YHfCoNi (space group Pmc2₁, No. 26) / SevenNet-0 (machine-learned potential) / volume 17.9 Å³/atom
B1 ZrN / PET-OMat-S (machine-learned potential) / volume 12.1 Å³/atom; vs experiment: volume = 11.99 Å³/atom (diffraction)
K2SnO3 (space group Pnma) / PBEsol / volume 17.3 Å³/atom; vs experiment: volume = 17.66 Å³/atom (diffraction)
AlAs (space group Pa-3) / r²SCAN / volume 21.1 Å³/atom; vs experiment: AlAs (F-43m): volume = 22.67 Å³/atom (diffraction)
ordered Cd₀.₅Hg₀.₅Se₀.₂₅Te₀.₇₅ (space group R3m, No. 160), biaxially strained by +1.5% in the (0001) plane / PBE / volume 35.6 Å³/atom
In₃NAs₂ (space group Imm2, No. 44) / SevenNet-0 (machine-learned potential) / volume 24.7 Å³/atom
Fe2PdMn (space group P3m1) / SevenNet-l3i5 (machine-learned potential) (remark: not the ground state) / volume 11.8 Å³/atom
body-centered cubic As / PBE+D3 / volume 18.7 Å³/atom; vs experiment: As (R-3m): volume = 21.52 Å³/atom (299 K, diffraction)
Ta₃C₂Si (space group P6₃/mmc, No. 194), biaxially strained by -0.5% in the (0001) plane / PET-OMat-S (machine-learned potential) / volume 12.9 Å³/atom
TlScS₂ (space group P6₃/mmc, No. 194), biaxially strained by +1% in the (0001) plane / PET-OMAD-S (machine-learned potential) / volume 22.5 Å³/atom
EuAg5 (space group P6/mmm), -0.5% biaxial strain in the (0001) plane / PBE / volume 21.7 Å³/atom; vs experiment: unstrained EuAg5 (P6/mmm): volume = 21.17 Å³/atom (diffraction)
CoNiC₂O₆ (space group R3̄, No. 148), biaxially strained by -0.8% in the (101̄0) plane / PBE / volume 9.3 Å³/atom